Simulation summary

Y2CrAgC (space group P4/mmm), Zn substituting for Ag, 1 in 6 / r²SCAN / a-axis lattice constant 5.017 angstrom / unit-cell edge length c 3.892 angstrom / average nearest-neighbor distance at the 22-coordinate dopant site 3.624 angstrom / relative change in volume per atom -0.158 %
RuRh5Al6 (space group Immm), tin atom occupying an aluminum lattice site (Sn_Al) (next to 6 Rh and 2 Ru), 1 in 12 / r²SCAN / a-axis lattice constant 4.242 angstrom / unit cell dimension b 6.005 angstrom / unit-cell edge length c 12.70 angstrom / average nearest-neighbor distance at the 8-coordinate dopant site 2.640 angstrom / relative change in volume per atom 2.378 %
ScPt2Ag (space group I4/mmm), lithium atom occupying a silver lattice site (Li_Ag), 1 in 8 / r²SCAN / a-axis lattice constant 4.126 angstrom / unit-cell edge length c 7.691 angstrom / average nearest-neighbor distance at the 12-coordinate dopant site 2.813 angstrom / relative change in volume per atom -0.659 %
Ir2AuZn3 (space group P4/mmm), aluminum atom occupying a zinc lattice site (Al_Zn) (next to 4 Au, 4 Ir and 6 Zn), 1 in 12 / r²SCAN / a-axis lattice constant 3.091 angstrom / unit-cell edge length c 8.896 angstrom / average nearest-neighbor distance at the 14-coordinate dopant site 2.826 angstrom / relative change in volume per atom 0.100 %
LuBi3O6 (space group R-3) / r²SCAN / a-axis lattice constant 10.33 angstrom / unit-cell edge length c 10.96 angstrom
NiAs-type PtSn, zirconium atom occupying a tin lattice site (Zr_Sn), 1 in 16 / r²SCAN / a-axis lattice constant 4.144 angstrom / unit-cell edge length c 5.471 angstrom / average nearest-neighbor distance at the 6-coordinate dopant site 2.761 angstrom / relative change in volume per atom 0.240 %
ordered W0.5Mo0.5Si (space group P4mm) / r²SCAN / a-axis lattice constant 3.173 angstrom / unit-cell edge length c 5.545 angstrom
Hf4BiAsP2 (space group P-6m2), yttrium atom occupying a hafnium lattice site (Y_Hf) (3-fold site), 1 in 16 / r²SCAN / a-axis lattice constant 3.782 angstrom / unit-cell edge length c 13.07 angstrom / average nearest-neighbor distance at the 3-coordinate dopant site 2.678 angstrom / relative change in volume per atom 1.427 %
In5GaTeSe5 (space group P3m1) / r²SCAN+D3(BJ) / a-axis lattice constant 4.028 angstrom / unit-cell edge length c 25.31 angstrom
Sc2HfP2 (space group P4/mbm), selenium atom occupying a phosphorus lattice site (Se_P), 1 in 16 / r²SCAN / a-axis lattice constant 7.026 angstrom / unit-cell edge length c 3.631 angstrom / average nearest-neighbor distance at the 9-coordinate dopant site 2.813 angstrom / relative change in volume per atom 0.522 %
CaBiS2Br (space group C2/m), As substituting for S (4-fold site), 1 in 12 / r²SCAN / a-axis lattice constant 13.46 angstrom / unit cell dimension b 4.071 angstrom / unit-cell edge length c 10.28 angstrom / average nearest-neighbor distance at the 4-coordinate dopant site 2.913 angstrom / relative change in volume per atom 1.940 %
AuZn4Ga (space group P4/mmm) / r²SCAN / a-axis lattice constant 3.442 angstrom / unit-cell edge length c 7.830 angstrom
Hf2Co5B4 (space group Fmmm), Au substituting for Co (site 1 of 3), 1 in 15 / r²SCAN / a-axis lattice constant 4.913 angstrom / unit cell dimension b 8.803 angstrom / unit-cell edge length c 10.75 angstrom / average nearest-neighbor distance at the 4-coordinate dopant site 2.124 angstrom / relative change in volume per atom 3.267 %
Sr3CaIrO6 (space group R-3c), chlorine atom occupying an oxygen lattice site (Cl_O), 1 in 24 / r²SCAN / a-axis lattice constant 9.805 angstrom / unit-cell edge length c 11.55 angstrom / average distance from the impurity site to its closest neighbour 2.335 angstrom / relative change in volume per atom 2.248 %
MnIr4 (space group I4/m) / r²SCAN (remark: not the ground state) / a-axis lattice constant 6.042 angstrom / unit-cell edge length c 3.848 angstrom / crystal density 19.47 g cm⁻³ / mean distance to the closest neighbouring atom 2.680 angstrom / mean interatomic distance between manganese and its 12 nearest neighbouring atoms 2.712 angstrom
Mn3Fe8Si5 (space group Pm-3m) / GGA-PBEsol / a-axis lattice constant 5.506 angstrom / crystal density 7.482 g cm⁻³ / mean distance to the closest neighbouring atom 2.367 angstrom / mean interatomic distance between iron and its 14 nearest neighbouring atoms 2.542 angstrom
LuAlB2O6 (space group R-3), cadmium atom occupying an aluminum lattice site (Cd_Al), 1 in 4 / r²SCAN / a-axis lattice constant 4.726 angstrom / unit-cell edge length c 15.37 angstrom / average nearest-neighbor distance at the 6-coordinate dopant site 2.183 angstrom / relative change in volume per atom 4.553 %
ordered SrRhGe0.5Si0.5 (space group P4mm), europium atom occupying a strontium lattice site (Eu_Sr) (next to 4 Rh and 4 Si), 1 in 8 / GGA-PBEsol / a-axis lattice constant 4.094 angstrom / unit-cell edge length c 8.284 angstrom / average nearest-neighbor distance at the 8-coordinate dopant site 3.162 angstrom / relative change in volume per atom -1.949 %
tetragonal AIS, lutetium atom occupying a silver lattice site (Lu_Ag), 25% Lu / GGA-PBEsol / a-axis lattice constant 5.935 angstrom / unit-cell edge length c 11.51 angstrom / average nearest-neighbor distance at the 4-coordinate dopant site 2.522 angstrom / relative change in volume per atom 6.212 %
Cu3Sn (space group P63/mmc) / r²SCAN / a-axis lattice constant 5.529 angstrom / unit-cell edge length c 4.257 angstrom
Sc5As4S (space group I4/m), P substituting for As, 1 in 16 / r²SCAN / a-axis lattice constant 8.567 angstrom / unit-cell edge length c 5.417 angstrom / average nearest-neighbor distance at the 6-coordinate dopant site 2.667 angstrom / relative change in volume per atom -0.420 %
ordered InTe0.5Se0.5 (space group Cm) / r²SCAN+D3(BJ) / a-axis lattice constant 11.87 angstrom / unit cell dimension b 4.253 angstrom / unit-cell edge length c 5.034 angstrom
Li2BeSi (space group Imm2) / GGA-PBEsol / a-axis lattice constant 4.054 angstrom / unit cell dimension b 4.055 angstrom / unit-cell edge length c 5.732 angstrom / crystal density 1.796 g cm⁻³ / mean distance to the closest neighbouring atom 2.482 angstrom / mean interatomic distance between silicon and its 8 nearest neighbouring atoms 2.483 angstrom
ordered CdIn0.5Al1.5O4 (space group Cm) / HSE / a-axis lattice constant 17.92 angstrom / unit cell dimension b 3.202 angstrom / unit-cell edge length c 5.571 angstrom
B27-titanium monoboride, gallium atom occupying a boron lattice site (Ga_B), 6.25% Ga / r²SCAN / a-axis lattice constant 6.166 angstrom / unit cell dimension b 3.087 angstrom / unit-cell edge length c 4.595 angstrom / average nearest-neighbor distance at the 2-coordinate dopant site 2.088 angstrom / relative change in volume per atom 3.216 %
CeCoGe (space group P4/nmm) / GGA-PBEsol / a-axis lattice constant 4.096 angstrom / unit-cell edge length c 6.563 angstrom / crystal density 8.194 g cm⁻³ / mean distance to the closest neighbouring atom 2.574 angstrom / minimum nearest-neighbour distance 2.415 angstrom [experiment: a = 4.17, c = 6.865 Å (diffraction)]
titanium disilicide (space group P3212), niobium atom occupying a titanium lattice site (Nb_Ti), 1 in 9 / r²SCAN / a-axis lattice constant 4.718 angstrom / unit-cell edge length c 6.561 angstrom / average nearest-neighbor distance at the 10-coordinate dopant site 2.688 angstrom / relative change in volume per atom 0.494 %
fluorite-type platinum dialuminide (space group Fm-3m), zinc atom occupying a platinum lattice site (Zn_Pt), 25% Zn / r²SCAN / a-axis lattice constant 5.908 angstrom / average nearest-neighbor distance at the 8-coordinate dopant site 2.586 angstrom / relative change in volume per atom 0.196 %
BaInAs (space group Pnma), P substituting for As, 25% P / r²SCAN / a-axis lattice constant 7.886 angstrom / unit cell dimension b 5.057 angstrom / unit-cell edge length c 9.568 angstrom / average nearest-neighbor distance at the 2-coordinate dopant site 2.680 angstrom / relative change in volume per atom -1.446 %
Ti2WCuAl8 (space group Amm2), Ga substituting for Al (next to 8 Al, 1 Cu, 2 Ti and 1 W), 1 in 24 / r²SCAN / a-axis lattice constant 7.997 angstrom / unit cell dimension b 3.850 angstrom / unit-cell edge length c 11.79 angstrom / average nearest-neighbor distance at the 12-coordinate dopant site 2.781 angstrom / relative change in volume per atom -0.065 %
Cu2GeS3 (space group Imm2), Sn substituting for Ge, 1 in 5 / r²SCAN / a-axis lattice constant 3.774 angstrom / unit cell dimension b 11.18 angstrom / unit-cell edge length c 5.297 angstrom / average nearest-neighbor distance at the 4-coordinate dopant site 2.453 angstrom / relative change in volume per atom 1.773 %
Hf3Co2Ni4Si6 (space group C2/m) / r²SCAN / a-axis lattice constant 10.34 angstrom / unit cell dimension b 3.714 angstrom / unit-cell edge length c 11.15 angstrom